First-principles data

SOGGA predicts that the Ag$_{4}$Au$_{4}$Pt (1 0 0) surface [I4/mmm] (thickness t = 8.5 Å) (remark: doubtful: it includes the strain energy of another functional's geometry) has a surface energy of 1.36 J m⁻².

PBEsol predicts that HgLiFrS$_{2}$ [I$\bar{4}$m2] (remark: doubtful) has an average ε$_{∞}$ of 5.990 and a mean long-wavelength refractive index of 2.447.

HSE06+D3(BJ) predicts that CdI2-type NiO$_{2}$ has a calculated largest energy gap near the Fermi level of 2.473 eV and a calculated energy separation between the highest filled and lowest empty states of 2.473 eV.

r2SCAN predicts that Ag substituting for Au in Sc2AuAl3 [R-3m] (1 in 8) has a lattice constant a of 5.373 Å, a unit-cell edge length c of 12.89 Å, a mean dopant–neighbour distance over the 6 closest atoms of 2.656 Å and a per-atom volume change ΔV/V$_{0}$ of 0.172 %.

HSE06 gives bismuth at the sulfur position (Bi$_{\mathrm{S}}$) in CuSrSF [P4/nmm] (1 out of 8) a calculated largest energy gap near the Fermi level of 1.602 eV, a calculated energy separation between the highest filled and lowest empty states of 0.000 eV and a largest atomic spin magnetic moment of 0.249 μ_B. Experiment gives undoped CuSrSF (P4/nmm) a band gap of 3.1 eV.

MACE-MPA-0 (machine-learned potential) predicts that lead at the manganese position (Pb$_{\mathrm{Mn}}$) in NaCl-type MnN (1 out of 16) (remark: not the ground state) has a substitution energy E$_{sub}$ of 4.40 eV.

PBEsol predicts that lead at the iron position (Pb$_{\mathrm{Fe}}$) in FeCrCoO$_{4}$ [Imma] (1 out of 4) (remark: not the ground state) has a D(E) averaged from about 0.4 eV below to about 0.4 eV above E$_{F}$ of 0.521 states/eV per atom, a degree of spin polarisation around E$_{F}$ of -39.82 %, a total spin magnetic moment of the cell of 23.24 μ_B and a largest atomic spin magnetic moment of 3.325 μ_B.

r2SCAN predicts that tin at the indium position (Sn$_{\mathrm{In}}$) in In$_{2}$Pd$_{4}$Mg$_{3}$ [P$\bar{3}$m1] (1 out of 8) has a substitution energy E$_{sub}$ of 0.06 eV.

r²SCAN+D3(BJ) predicts that Ag$_{3}$Pd [P6$_{3}$/mmc] has a mean atomic volume of 16.2 Å3/atom.

PBEsol gives cobalt at the nickel position (Co$_{\mathrm{Ni}}$) in NiMn$_{2}$Cr [Fm$\bar{3}$m] (1 out of 8) (remark: doubtful) a lattice constant a of 5.644 Å, a mean dopant–neighbour distance over the 8 closest atoms of 2.432 Å and a per-atom volume change ΔV/V$_{0}$ of -0.136 %.

rev-vdW-DF2 gives the Rh$_{2}$NbCa (1 1 0) surface [P4/mmm] (thickness t = 6.7 Å) a D(E) averaged from about 0.2 eV below to about 0.2 eV above E$_{F}$ of 0.936 states/eV per atom.

LDA predicts that S substituting for Se (next to 4 Cr) in MgCr5Se8 [I-4m2] (1 in 16) (remark: doubtful: it includes the strain energy of another functional's geometry) has a substitution energy E$_{sub}$ of -0.68 eV.

HSE06 predicts that a slab model of the (010) surface of TlF (roughly 9 Å in thickness, outermost Tl sites occupied by In) has a calculated bandgap energy of 2.95 eV.

MACE-MPA-0 (machine-learned potential) gives Ru2PtCuAl2 [Cmmm] a bulk modulus B of 208 GPa.

LDA gives iodine at the chlorine position (I$_{\mathrm{Cl}}$) in SrHOCl [P6$_{3}$mc] (1 out of 8) a calculated largest energy gap near the Fermi level of 4.158 eV and a calculated energy separation between the highest filled and lowest empty states of 4.158 eV.

HISS+SOC gives a two-dimensional crystal of Mo$_{3}$W$_{2}$S$_{6}$Se$_{4}$ [Cm] (number of layers: 1) a calculated bandgap energy of 1.88 eV.

OFR2 gives AlRh$_{2}$W [P4/mmm] a D(E) averaged from about 0.4 eV below to about 0.4 eV above E$_{F}$ of 0.385 states/eV per atom.

SCAN+rVV10 gives scandium at the vanadium position (Sc$_{\mathrm{V}}$) in spinel VMg$_{2}$O$_{4}$ (1 out of 4) a D(E) averaged from about 0.4 eV below to about 0.4 eV above E$_{F}$ of 0.254 states/eV per atom, a degree of spin polarisation around E$_{F}$ of 97.13 %, a total spin magnetic moment of the cell of 2 μ_B and a largest atomic spin magnetic moment of 0.903 μ_B.

PBEsol predicts that Al$_{5}$Mn$_{2}$V [I4/mmm] has a magnetic moment per atom of 0.51 μ_B/atom.

rev-vdW-DF2 predicts that Pd$_{7}$SnTe$_{8}$ [P2/m] (intermediate defect pair) has a D(E) averaged from about 0.4 eV below to about 0.4 eV above E$_{F}$ of 0.543 states/eV per atom.

HSE06 predicts that the Ag$_{2}$KRbTe$_{2}$ (11$\bar{2}$0) surface [P$\bar{3}$m1] (thickness t = 7.1 Å) has an average distance from each atom to its closest neighbor of 2.939 Å, a film thickness measured between the outermost atomic centers of 5.171 Å and a minimum interatomic distance of 2.645 Å.

PBEsol gives Ga$_{5}$Sc$_{4}$Ba [P4/mmm] a mean atomic volume of 20.3 Å3/atom.

HSE12s gives TaTiHf$_{2}$S$_{2}$Te$_{5}$Se [Pm] a calculated bandgap energy of 0.00 eV.

r2SCAN gives the scheelite YLiF$_{4}$ (1 0 1) surface (thickness t = 9.3 Å) (remark: doubtful: the cell's symmetry or starting geometry may have kept it from a lower structure) a surface energy of 1.15 J m⁻².

HSE06 gives the ordered InP$_{0.5}$Sb$_{0.5}$ (0 1 0) surface [P2$_{1}$/m] (thickness t = 5.5 Å) an E$_{vac}$ − E$_{F}$ of 4.57 eV.

TM predicts that the TiSiO$_{4}$ (1 0 0) surface [P$\bar{4}$2$_{1}$m] (thickness t = 4.4 Å) (remark: doubtful: it includes the strain energy of another functional's geometry) has a surface energy of 1.03 J m⁻².

r2SCAN predicts that Pd2InGa [P63/mmc] has a mean atomic volume of 17.1 Å3/atom.

optB88-vdW gives the Ga$_{2}$In$_{2}$BAs$_{5}$ (1 0 0) surface [I$\bar{4}$m2] (thickness t = 4.0 Å) a conduction band minimum below the vacuum level of 4.12 eV.

rev-vdW-DF2 predicts that a sheet of PdSeS [P3m1] (3 layers) has a D(E) averaged from about 0.2 eV below to about 0.2 eV above E$_{F}$ of 0.422 states/eV per atom.

HSE06 gives TlI$_{3}$ [Pnma] a mean atomic volume of 43.3 Å3/atom.

PBEsol predicts that Ta$_{2}$CuO$_{6}$ [P$\bar{1}$] (remark: doubtful: the cells may differ in a second way, such as a distortion that only some of them made, so their differences needn't come from the stated change) has a mean atomic volume of 12.4 Å3/atom.

HSE06 gives a neutral boron vacancy (V$_{\mathrm{B}}$) (next to 2 B, 4 Fe and 4 Ni) in Ni$_{3}$FeB$_{2}$ [C2] (36 atoms per supercell, pure elements as reference) (remark: doubtful: it includes the strain energy of another functional's geometry) a defect formation enthalpy ΔH$_{f}$ of 0.54 eV.